First-principles data

crystal  space group  system  experiment  functional  remark  result
orthorhombic Cu$_{2}$SbTe  Amm2  -  -  MACE-MPA-0 (machine-learned potential)  without LO-TO splitting  highest phonon wavenumber at q = 0 (without LO–TO splitting) 184 1/cm
rhombohedral Ga$_{2}$PSb  R3m  uniaxially strained by +2.4% along [0001]  -  BEEF-vdW  -  mean atomic volume 26.1 A^3/atom
rhombohedral Sn$_{2}$AsS  R-3m  uniaxially strained by -1.2% along [11-20]  -  HISS  -  DOS within ~0.2 eV of E$_{F}$ 0.392 states/eV per atom; ⟨v$_{F}$⟩ 7.743 10⁵ m/s; strain-induced change in total energy 0.313 meV atom⁻¹; uniaxial stress σ (positive in tension) -0.493 GPa
rhombohedral In$_{5}$P$_{2}$Sb$_{3}$  R3m  -  -  PET-MAD-S 1.6 (machine-learned potential)  without LO-TO splitting  highest phonon wavenumber at q = 0 (without LO–TO splitting) 311 1/cm
BaLaPd2As2  P-3m1  -  -  DFT-r2SCAN  -  mean atomic volume 24.3 A^3/atom
Ag3AuSe2  R-3c  -  Ag3AuSe2 (I4132): formation enthalpy -77 kJ/mol (at 298 K, by galvanic cell measurements)  MACE-MPA-0 (machine-learned potential)  -  formation enthalpy -0.05 eV atom⁻¹
Pb3ZnSTeSe2  Amm2  -  -  LDA (VWN)  doubtful: it includes the strain energy of another functional's geometry  mixing enthalpy with respect to Amm2 Pb$_{3}$ZnSTe$_{3}$ and Amm2 Pb$_{3}$ZnSSe$_{3}$ 36.29 meV atom⁻¹
tetragonal Sc$_{2}$BaAs$_{2}$  I4/mmm  -  -  PET-MAD-S 1.6 (machine-learned potential)  -  isotropic shear modulus μ (Hill approximation) 20.75 GPa; Hill-averaged Young's modulus 54.52 GPa; elastic constant C$_{11}$ 94.81 GPa; elastic constant C$_{12}$ 33.39 GPa; elastic constant C$_{13}$ 27.16 GPa; elastic constant C$_{33}$ 77.73 GPa
tetragonal IrLaP  I4$_{1}$md  -  a = 4.149, c = 14.278 Å (X-ray diffraction)  DFT-r2SCAN  -  ρ$_{calc}$ 9.707 g/cm^3; avg. NN distance r$_{NN}$ 2.629 angstrom; cell parameter a 4.165 angstrom; lattice constant c 14.29 angstrom; average Ir-site bond length (3 nearest neighbors) 2.393 angstrom
tetragonal AuTa$_{4}$  I4/m  -  -  PET-OMAD-S (machine-learned potential)  -  mean atomic volume 17.5 A^3/atom
rhombohedral AlTe (aluminum monotelluride)  R-3m  -  -  PBEsol on HSE06 bands + SOC  -  μ$_{n}$ (directional avg., T = 300 K) 98.28 cm²/Vs; electron mobility perpendicular to the c axis at 300 K 80.17 cm²/Vs; electron mobility along the c axis at 300 K 134.5 cm²/Vs; 300 K electron mobility averaged within the strain plane 80.17 cm²/Vs; electron mobility μ$_{e}$ normal to the strain plane at 300 K 134.5 cm²/Vs; Tr(μ$_{h}$)/3 at T = 300 K 198.9 cm²/Vs
In2AlGaTe4  I-42m  -  -  WC  -  DOS within ~0.2 eV of E$_{F}$ 0.148 states/eV per atom